Computed values

[r²SCAN] MgSn2As2 (space group R-3m): mass density = 5.67 g cm⁻³, E_hull (compound itself excluded from the hull) = 71 meV atom⁻¹, cohesive energy = 3.05 eV/atom, DOS at E_F = 0.23 per eV per atom
[r²SCAN] tetragonal NiPd5 (space group P4/mmm): volume per atom = 14.3 Å3/atom
[r2SCAN+rVV10] triclinic LaCo2As3 (space group P-1): maximum atomic magnetic moment μ_max = 0.98 μB, μ_0M = 0.05 T, Fermi-level spin polarization magnitude = 25 %
[TASK] rhombohedral K2Ca2NClF2 (space group R-3m): calculated electronic band gap = 4.04 eV
[r2SCAN+U] monoclinic FeP2O7 (space group P21): magnetization M = 0.00 Bohr magnetons per atom
[r2SCAN+rVV10] orthorhombic CoRhBi2 (space group Pmm2) (remark: the magnetic order is undecided): magnetization M = 0.48 Bohr magnetons per atom
[r2SCAN+U] Cu3Mo2O9 (space group P-1): calculated electronic band gap = 2.10 eV
[r²SCAN] rhombohedral Zr5Co5Bi3 (space group R3m): bulk elastic modulus = 123 GPa
[r²SCAN] LaCo2 (space group I41/amd), (100) surface: E_vac − E_F = 3.28 eV
[r2SCAN+U] tetragonal potassium copper trichloride (space group P42/mbc): volume per atom = 23.7 Å3/atom [observed: KCuCl3 (P21/c): volume 24.06 Å³/atom (diffraction)]
[r²SCAN] triclinic LaYCrO6 (space group P-1): mass density = 5.13 g cm⁻³, E_hull (compound itself excluded from the hull) = -24 meV atom⁻¹, cohesive energy = 6.22 eV/atom
[r²SCAN] InMo3N5 (space group P-62m): magnetization M = 0.00 Bohr magnetons per atom